Simulation summary

formula  symmetry  case  method  remark  result  experimental value
TlSe-type TlInSe$_{2}$  -  -  r²SCAN  -  volume per atom 29 Å^3/atom  volume 27.77 Å³/atom (diffraction)
BiSbTe$_{3}$  -  ultrathin sheet, in-plane ε$_{xx}$ = ε$_{yy}$ = +1.6%  PBE+rVV10L  -  VBM depth below vacuum 5.2 eV  -
SnS2  -  sheet, +1.5% biaxial strain in its plane  DFT-LDA  -  lowest zone-center optical phonon frequency (negative if imaginary) 196.3 cm⁻¹  -
AgSbS2  R-3  -  GGA-PBE  doubtful: it includes the strain energy of another functional's geometry  formation energy from the elements -0.1 eV/atom  AgSbS2 (phase not stated): formation enthalpy -103 kJ/mol (298 K, EMF)
Cd$_{5}$ZnO$_{6}$  P$\bar{3}$m1  -  HSE03  doubtful: the step to a band edge, which was taken from another method's bands, may not hold here  calculated minimum direct band gap 0.878 eV  -
Bi$_{2}$Sb$_{4}$Se$_{3}$Te$_{6}$  -  ultrathin sheet  r²SCAN  -  EA 4.4 eV  -
InB$_{3}$N$_{3}$P  P3m1  -  DFT-LDA  -  density of states within about 0.2 eV of the Fermi energy 0.270 states/eV per atom  -
GeAs$_{2}$STe$_{3}$  Imm2  under 1 GPa pressure  DFT-LDA  -  volume per atom 25 Å^3/atom  -
Y$_{2}$Ni$_{2}$BiSb  R3m  -3% equibiaxial strain in (0001)  PET-OMat-S (machine-learned potential)  -  volume per atom 21 Å^3/atom  -
HgBr  I4/mmm  -  r2SCAN+D3(BJ)  -  lowest zone-center optical phonon frequency (negative if imaginary) 35.95 cm⁻¹  -
FeB-type YNi  Pnma  -  PET-OMAD-S (machine-learned potential)  -  volume per atom 19 Å^3/atom  volume 20.34 Å³/atom (diffraction)
ordered ZnSe$_{0.2}$Te$_{0.8}$  Imm2  +1.5% equibiaxial strain in (001)  r²SCAN  -  maximum first-shell bond length around zinc 2.667 Å; out-of-plane strain normal to (001) -1.728 %  -
CoNi$_{3}$Ge$_{2}$Si$_{2}$  P4mm  [001] axis strained uniaxially by +1.6%  SCAN  -  density of states within about 0.2 eV of the Fermi energy 0.192 states/eV per atom  -
Si$_{2}$O$_{3}$H$_{2}$  R$\bar{3}$  [0001] axis strained uniaxially by -1.2%  r2SCAN+D3(BJ)  -  directionally averaged hole effective mass (harmonic mean) 5.484 m_e  -
TaSnSe$_{4}$  -  ultrathin sheet, in-plane ε$_{xx}$ = ε$_{yy}$ = +4.8%  revPBE  -  workfunction 5.2 eV  -
Gd$_{2}$NClI$_{2}$  P$\bar{4}$m2  -  HSE  -  magnetization M 2.3 μB per atom  -